{"compound": "Ca2Cu2PAs", "space_group": "P-6m2", "method": "DFT (PBEsol)", "density of states within about 0.2 eV of the Fermi level [states/eV per atom]": 0.164, "shear modulus (Hill average) [GPa]": 50.77, "Young's modulus (Hill average) [GPa]": 124.5, "elastic constant C11 [GPa]": 187.5, "elastic constant C12 [GPa]": 52.49, "elastic constant C13 [GPa]": 39.12}
{"compound": "Nb6V", "space_group": "C2/m", "method": "N12", "density of states within about 0.2 eV of the Fermi level [states/eV per atom]": 1.459}
{"compound": "metallic rhodium", "experiment": "shear modulus = 150 GPa (fcc), Young's modulus = 372 GPa (298 K), C11 = 412.6 GPa (single crystal, 300 K), C12 = 194 GPa (fcc, 300 K)", "method": "DFT (r2SCAN)", "density of states within about 0.2 eV of the Fermi level [states/eV per atom]": 1.258, "mean Fermi velocity [10⁵ m/s]": 6.345, "shear modulus (Hill average) [GPa]": 163.7, "Young's modulus (Hill average) [GPa]": 411.8, "elastic constant C11 [GPa]": 447.3, "elastic constant C12 [GPa]": 201.4}
{"compound": "4H-Ag", "space_group": "P63/mmc", "system": "+1% biaxial strain in the (0001) plane", "method": "TPSS", "density of states within about 0.2 eV of the Fermi level [states/eV per atom]": 0.278, "mean Fermi velocity [10⁵ m/s]": 13.53}
{"compound": "ditantalum nitride", "space_group": "P6_3/mmc, no. 194", "system": "same cell size and shape as Re2N", "method": "TM", "density of states within about 0.2 eV of the Fermi level [states/eV per atom]": 0.421}
{"compound": "In3ZnBa2", "space_group": "Cm, no. 8", "method": "HISS+SOC", "density of states within about 0.2 eV of the Fermi level [states/eV per atom]": 0.372}
{"compound": "Rh4ZrMg3", "space_group": "P4/mmm, no. 123", "method": "r2SCAN+rVV10", "density of states within about 0.2 eV of the Fermi level [states/eV per atom]": 0.352}
{"compound": "In2Cu4La", "space_group": "I4/mmm, no. 139", "system": "same cell size and shape as LaPd4In2", "method": "vdW-DF2", "density of states within about 0.2 eV of the Fermi level [states/eV per atom]": 0.461}
{"compound": "L10 iron platinum", "experiment": "ordered moment = 2.8 μB (for Fe, by neutron diffraction, on a bulk sample)", "method": "r2SCAN+rVV10", "density of states within about 0.2 eV of the Fermi level [states/eV per atom]": 0.613, "mean Fermi velocity [10⁵ m/s]": 5.361, "spin polarisation near the Fermi level [%]": -54.88, "largest spin moment on one atom [μB]": 3.232}
{"compound": "β-Sn", "space_group": "I41/amd", "system": "+2% biaxial strain in the (110) plane", "method": "hybrid DFT (HSE06)", "density of states within about 0.2 eV of the Fermi level [states/eV per atom]": 0.426, "mean Fermi velocity [10⁵ m/s]": 14.09, "energy relative to the unstrained cell [meV/atom]": 6.880, "mean in-plane stress, positive in tension [GPa]": 1.968}
{"compound": "Ni2YSi2", "space_group": "I4/mmm, no. 139", "system": "(110) plane strained biaxially by +2%, remaining dimensions unchanged", "method": "OFR2", "density of states within about 0.2 eV of the Fermi level [states/eV per atom]": 0.642, "energy relative to the unstrained cell [meV/atom]": 11.13, "mean in-plane stress, positive in tension [GPa]": 6.030}
{"compound": "InAuNi", "space_group": "Imma, no. 74", "system": "+3% [010] uniaxial strain", "method": "BLYP", "density of states within about 0.2 eV of the Fermi level [states/eV per atom]": 0.362, "energy relative to the unstrained cell [meV/atom]": 3.016, "uniaxial stress, positive in tension [GPa]": 1.634}
{"compound": "Al2AgTa", "space_group": "P4/mmm, no. 123", "method": "HISS+SOC", "density of states within about 0.2 eV of the Fermi level [states/eV per atom]": 0.171, "mean Fermi velocity [10⁵ m/s]": 6.728}
{"compound": "ZnIrSc2", "space_group": "Fm-3m, no. 225", "method": "LAK", "density of states within about 0.2 eV of the Fermi level [states/eV per atom]": 0.502, "mean Fermi velocity [10⁵ m/s]": 5.424}
{"compound": "Li2Sr2SiGe", "space_group": "P4mm, no. 99", "method": "WC", "density of states within about 0.2 eV of the Fermi level [states/eV per atom]": 0.631}
{"compound": "Sn2Cu2Pd", "space_group": "P-6m2, no. 187", "method": "HSE03", "density of states within about 0.2 eV of the Fermi level [states/eV per atom]": 0.228}
{"compound": "BiCdAg", "space_group": "C2/m, no. 12", "method": "N12", "density of states within about 0.2 eV of the Fermi level [states/eV per atom]": 0.254}
{"compound": "Heusler AlCo2Nb", "system": "under biaxial strain of -0.8% in the (001) plane", "experiment": "unstrained AlCo2Nb (Fm-3m): ordered moment = 0.67 μB (for Co)", "method": "hybrid DFT (HSE06)", "density of states within about 0.2 eV of the Fermi level [states/eV per atom]": 0.225, "spin polarisation near the Fermi level [%]": 18.21, "largest spin moment on one atom [μB]": 1.416, "energy relative to the unstrained cell [meV/atom]": 1.509, "mean in-plane stress, positive in tension [GPa]": -2.408}
{"compound": "YNi3Cu2", "space_group": "P6/mmm", "system": "+0.75% biaxial strain in the (0001) plane", "method": "WC", "density of states within about 0.2 eV of the Fermi level [states/eV per atom]": 0.698, "energy relative to the unstrained cell [meV/atom]": 0.983, "mean in-plane stress, positive in tension [GPa]": 2.076}
{"compound": "2H-niobium disulphide", "system": "+1% [11-20] uniaxial strain", "method": "DFT (LDA)", "density of states within about 0.2 eV of the Fermi level [states/eV per atom]": 0.924, "energy relative to the unstrained cell [meV/atom]": 1.004, "uniaxial stress, positive in tension [GPa]": 1.739}
{"compound": "GaCo3Sc2", "space_group": "R-3m, no. 166", "system": "under 5 GPa pressure", "method": "DFT (r2SCAN)", "density of states within about 0.2 eV of the Fermi level [states/eV per atom]": 1.088}
{"compound": "SrMgAl4", "space_group": "P6/mmm", "method": "SCAN", "density of states within about 0.2 eV of the Fermi level [states/eV per atom]": 0.418}
{"compound": "MnCo4Fe", "space_group": "P6/mmm, no. 191", "system": "-2.4% [0001] uniaxial strain", "method": "OFR2", "remark": "doubtful", "density of states within about 0.2 eV of the Fermi level [states/eV per atom]": 0.947, "spin polarisation near the Fermi level [%]": -37.82, "largest spin moment on one atom [μB]": 3.092}
{"compound": "hafnium digermanide", "space_group": "Cmcm, no. 63", "system": "under biaxial strain of -4.5% in the (010) plane", "method": "DFT (PBEsol)", "density of states within about 0.2 eV of the Fermi level [states/eV per atom]": 0.301, "energy relative to the unstrained cell [meV/atom]": 60.12, "mean in-plane stress, positive in tension [GPa]": -13.26}